MS1 run on TlYbF3 [Pm-3m] finished: formation energy = -3.23 eV/atom
HSE06 run on N1 Sc1 Ti2 [R-3m] finished: volume = 14.9 Å³/atom
OFR2 run on Fe1 Pd1 S2 [P-6m2] (remark: doubtful) finished: formation energy = -0.31 eV/atom
GGA-PBEsol run on Cd2 Pb1 Se4 Zn1 [P1] finished: formation energy = -0.48 eV/atom
DD-r2SCANH run on Ac1 Fe1 H6 K1 [P3m1] finished: calculated band gap = 3.30 eV
optB86b-vdW run on Ag1 Li2 Na1 Rb4 Te4 [I-42m] (remark: doubtful: it includes the strain energy of another functional's geometry) finished: formation energy = -0.97 eV/atom
HSE06 run on Cu1 P1 Se1 Te1 [R3m] finished: calculated smallest direct gap = 0.293 eV
HSE06 run on Br6 Rb1 V1 [F-43m], +4.5% axial strain along [001] at fixed cross-section finished: calculated band gap = 1.35 eV
optB88-vdW run on C3 La2 Mo2 [C2/m], biaxial ε∥ = +1.5%, (100) plane (remark: doubtful: the average over energy may be far from the value at the Fermi level itself, and can even change the other way) finished: density of states within about 0.2 eV of the Fermi level = 0.428 states/eV per atom
HSE06 run on Ag1 Au1 S4 Si1 Zn1 [I-4], biaxial ε∥ = +2%, (001) plane finished: calculated smallest direct gap = 1.881 eV, energy relative to the unstrained cell = 3.558 meV/atom, mean in-plane stress, positive in tension = 1.403 GPa
r²SCAN run on Co1 Ni3 Si4 Ti4 [Pm] finished: formation energy = -0.84 eV/atom
GGA-PBEsol run on Ge1 Li1 Zn1 [P6_3/mmc] finished: formation energy = -0.20 eV/atom
LDA run on FeRu2Ga [Fm-3m], at 6 GPa finished: density of states within about 0.2 eV of the Fermi level = 0.906 states/eV per atom, mean Fermi velocity = 2.909 10⁵ m/s, spin polarisation near the Fermi level = 28.25 %, largest spin moment on one atom = 2.420 μB
PET-OMat-S (machine-learned potential) run on Ti4MoIr3 [I4/mmm], on the lattice of Hf4MoIr3 finished: shear modulus (Hill average) = 50.41 GPa, Young's modulus (Hill average) = 131.6 GPa, elastic constant C11 = 184.7 GPa, elastic constant C12 = 78.89 GPa, elastic constant C13 = 66.14 GPa, elastic constant C33 = 223.2 GPa
HSE06 run on Cd1 Mg1 Se2 [P-4m2], keeping the MgCdS2 lattice finished: calculated smallest direct gap = 2.831 eV, shear modulus (Hill average) = 10.04 GPa, Young's modulus (Hill average) = 29.00 GPa, elastic constant C11 = 106.7 GPa, elastic constant C12 = 73.11 GPa, elastic constant C13 = 84.06 GPa
r²SCAN run on TiCrP [P-62m], +2.4% biaxial strain in the (0001) plane finished: lattice constant a = 6.531 Å, lattice constant c = 3.170 Å, density = 5.565 g/cm³, mean distance to the nearest neighbour = 2.420 Å, shortest distance from Cr to its first shell of neighbours = 2.298 Å, longest distance from Cr to its first shell of neighbours = 2.882 Å [experiment: unstrained TiCrP (P-62m): a = 6.4, c = 3.29 Å (diffraction)]